Calculated properties

r2SCAN predicts that As₂Zr₃ [Pnma, no. 62] has a mean atomic volume of 20.2 Å³/atom. In the lab, Mn5O8 (C2/m) shows a volume of 10.42 Å³/atom (diffraction). r2SCAN+U+rVV10 predicts that Mn₅O₈ [C2/m, no. 12] has a mean atomic volume of 10.4 Å³/atom.